{"compound": "triclinic In2YCsI4Br2", "space_group": "P1, #1", "system": "+2% [001] uniaxial strain", "method": "evGW0@r²SCAN", "calculated band gap [eV]": 4.03}
{"compound": "CaZr2TeO8", "space_group": "Cmmm", "system": "+3% biaxial strain in the (001) plane, other dimensions held", "method": "HSE06", "calculated smallest direct gap [eV]": 3.968, "energy relative to the unstrained cell [meV/atom]": 26.82, "mean in-plane stress, positive in tension [GPa]": 10.47}
{"compound": "CsY2TlSe4", "space_group": "P-6m2", "method": "PBEsol", "remark": "without LO-TO splitting", "highest zone-center phonon frequency [cm-1]": 224}
{"compound": "orthorhombic ordered Hf3Te0.5Se1.5", "space_group": "Amm2, #38", "system": "lattice fixed to that of Ti6TeSe3", "method": "MGGAC", "calculated band gap [eV]": 0.00}
{"compound": "rhombohedral Y3LaBa3O9", "space_group": "R3, #146", "method": "r²SCAN", "highest zone-centre vibration of the computed cell [cm⁻¹]": 643.6}
{"compound": "orthorhombic InScLuF7", "space_group": "Amm2, #38", "method": "r²SCAN", "mean distance from Lu to its 7 nearest neighbours [Å]": 2.168}
{"compound": "rhombohedral ordered Sn0.2Si0.3Ge0.5", "space_group": "R3m, #160", "method": "PBEsol", "volume [Å³/atom]": 24.0}
{"compound": "tetragonal Sn8Au2NiCo", "space_group": "I4/mmm, #139", "method": "MACE-MPA-0 (machine-learned potential)", "volume [Å³/atom]": 23.4}
{"compound": "orthorhombic GaLiSeS", "space_group": "I2_12_12_1, #24", "system": "under biaxial strain of -1.5% in the (001) plane", "method": "HSEsol", "calculated band gap [eV]": 3.73}
{"compound": "rhombohedral Al4Pt3Co", "space_group": "R3, #146", "system": "1.5 GPa", "method": "r²SCAN", "volume [Å³/atom]": 13.8}
{"compound": "hexagonal GaNiTi", "space_group": "P-62m, #189", "system": "under biaxial strain of -0.5% in the (10-10) plane", "method": "MACE-MPA-0 (machine-learned potential)", "volume [Å³/atom]": 13.9, "measured": "unstrained GaNiTi (P-62m): volume = 14.08 Å³/atom (diffraction)"}
{"compound": "hexagonal ZrHf5O6", "space_group": "P-6, #174", "system": "sheared by +1.5% between the [1-100] and [0001] axes", "method": "PBEsol", "lowest optical phonon at the zone centre (negative if imaginary) [cm⁻¹]": 129.6}
{"compound": "tetragonal CuSc2Mg", "space_group": "P4/mmm, #123", "method": "MACE-MPA-0 (machine-learned potential)", "remark": "without LO-TO splitting", "highest zone-center phonon frequency [cm-1]": 232}
{"compound": "tetragonal Pd4Nb", "space_group": "I4/m, #87", "method": "PBEsol", "density of states within about 0.2 eV of the Fermi level [states/eV per atom]": 0.782}
{"compound": "cubic CaSiO3 perovskite", "space_group": "Pm-3m", "system": "+2% uniaxial strain along [001], other dimensions held", "method": "MACE-MPA-0+D3(BJ) (machine-learned potential)", "remark": "without LO-TO splitting", "highest zone-center phonon frequency [cm-1]": 727}
{"compound": "BiTlF6", "space_group": "R-3", "system": "+2.4% biaxial strain in the (10-10) plane", "method": "PET-OMat-S (machine-learned potential)", "volume [Å³/atom]": 20.6}